First-principles data

[PET-OMat-S (machine-learned potential)] Fe7Pt6 (space group R-3m), (10-11) surface, 8.1 Å film: E_surf = 1.94 J/m²
[LDA] GaInSe3 (space group Cc): electron effective mass = 0.11 m₀
[r²SCAN] γ-CuI (space group F-43m), (110) surface, 8.4 Å film: nearest-neighbor distance averaged over all atoms = 2.541 angstrom, z_max − z_min of the slab's atomic positions = 6.721 angstrom, minimum interatomic distance = 2.526 angstrom
[GGA-PBEsol] ScZrSnC (space group P-6m2): enthalpy of formation = -0.84 eV/atom
[rVV10] Hf2Se3TaTe3 (space group P1): volume per atom = 27.7 Å³/atom
[HSEsol+SOC] Ag3BaIn, thin film exposing the (100) face, around 8 Å in thickness: calculated E_gap = 0.00 eV
[r2SCAN+D3(BJ)+SOC] AgGe2La2Pd (space group P-6m2), (11-20) slab, d_slab = 11.0 Å: work function φ = 3.85 eV
[r²SCAN] In4PAsBiSb (space group Pm): average distance d_avg from Sb to the 4 nearest atoms = 2.813 angstrom, average distance d_avg from Bi to the 4 nearest atoms = 2.854 angstrom
[GGA-PBEsol] Ca2CuFeO3S, thin film exposing the (100) face, about 8 Å thick, with cobalt in place of the outermost iron (remark: doubtful): electronic density of states near the Fermi level (within about 0.2 eV) = 0.363 states/eV per atom
[r²SCAN] AsB2Nb5 (space group Fmmm), neutral Nb vacancy (3-fold site), 32-site supercell: electronic density of states near the Fermi level (within about 0.4 eV) = 0.370 states/eV per atom
[PET-OMat-S (machine-learned potential)] Cd2HgSe2Te (space group Cm), (010) slab, d_slab = 8.8 Å: E_surf = 0.18 J/m²
[r2SCAN+D3(BJ)-ATM] Ag2SiTe3 (space group Cc), (010) slab, d_slab = 13.3 Å: E_vac − E_CBM = 4.53 eV
[r²SCAN] Cu21GeSi2 (space group Immm): enthalpy of formation = -0.02 eV/atom
[GGA-PBEsol] AuV (space group P21/m), (010) slab, d_slab = 5.5 Å: electronic density of states near the Fermi level (within about 0.2 eV) = 0.892 states/eV per atom
[r²SCAN] CuO3Si (space group Pmma), Sn substituting for Si, 1 of 6 replaced (remark: not the ground state): total spin magnetic moment of the cell = 6 μ_B, highest spin magnetic moment among all atomic sites = 0.719 μ_B
[BEEF-vdW] Cd2Hg3Te5 (space group Imm2), (100) surface, 9.2 Å film: calculated E_gap = 0.89 eV
[r²SCAN] InN8Sc7 (space group Pmmm), neutral N vacancy (site 2 of 5), 32-site supercell: mean outward relaxation of the nearest neighbours around the defect = 0.092 angstrom, maximum displacement of a host atom from its unrelaxed position = 0.102 angstrom
[r²SCAN] chalcopyrite AlCuSe2, Li substituting for Al, 1 of 8 replaced: energy of substitution = 0.78 eV
[SevenNet-0 (machine-learned potential)] Au2KPSe4 (space group I222), Ge substituting for P, 1 of 4 replaced (remark: doubtful: it relaxed to a cell whose proportions differ from the given one's by over 8%): energy of substitution = -0.57 eV
[TASK] Se2Zr (space group R-3m), free-standing 2D crystal, 3-layer: ionization energy = 6.06 eV; vs lab value: Se2Zr (P-3m1): ionisation energy 6.12 eV (single crystal, (001) face, photoemission)
[GGA-PBEsol] NbNi4Pt4Ta3 (space group Pmm2): volume per atom = 14.2 Å³/atom
[HSE06] GeLaSeY (space group R3m), (11-20) slab, d_slab = 4.2 Å (remark: doubtful: it includes the strain energy of another functional's geometry): E_surf = 0.96 J/m²
[HSE06] NiRu3Y4 (space group I4/mmm), (100) slab, d_slab = 4.7 Å: electronic density of states near the Fermi level (within about 0.2 eV) = 0.698 states/eV per atom
[MACE-MPA-0 (machine-learned potential)] Co4PtNi15 (space group P4/mmm): enthalpy of formation = 0.00 eV/atom